DFT results

Calculations on triclinic K2P4S11 in #1 with HSE06 yield a computed smallest direct gap of 3.20 eV. With r²SCAN+rVV10, we obtain for orthorhombic CsOH·4H2O in #38 an average volume per atom of 9 Å³/atom. Calculations on PSF3 in Pnma with r²SCAN+D4 yield a mass density of 2.14 g cm⁻³ and an energy relative to competing phases of -34 meV per atom. Calculations on rhombohedral Tl3PS3 in #160 with r²SCAN+rVV10 yield a magnetic moment of 0.0 μB/atom. With HSE06 under pressure (with r²SCAN's cells and pressures), we obtain for cubic perovskite AgZnF3 a derivative of the HSE06 energy gap with respect to ln V of 1.88 eV and a derivative of the minimum direct HSE06 bandgap with respect to ln V of -1.26 eV. Calculations on monoclinic HgMnWBr7 in #12 with r²SCAN+U+rVV10 yield an average volume per atom of 30 Å³/atom. With r2SCAN, we obtain for orthorhombic Gd2MnAu2 in #71 a G of 20 GPa and an E-modulus of 55 GPa. Calculations on rhombohedral Tb3Ni2Sb2As in #160 with r2SCAN yield an average volume per atom of 22 Å³/atom. With DD-r²SCANH with spin-orbit coupling, we obtain for monoclinic PdSeO3 in #11 a computed energy band gap of 3.4 eV. When PdSeO3 (P21/m) is measured, the optical gap is 2.71 eV (nanostructure, 2 layers, UV-vis absorption). With PBE, we obtain for orthorhombic LaTaSiO6 in #20 an average volume per atom of 14 Å³/atom. With PBE, we obtain for monoclinic Y2Cr2C3 in #12 a mass density of 5.59 g cm⁻³, an energy relative to competing phases of -77 meV per atom, a cohesive energy per atom of 6.07 eV per atom and a density of states at the Fermi level of 0.69 per eV per atom. Calculations on rhombohedral Cs4CdNi3F12 in #166 with r²SCAN+U yield a ΔEf of -2.7 eV per atom.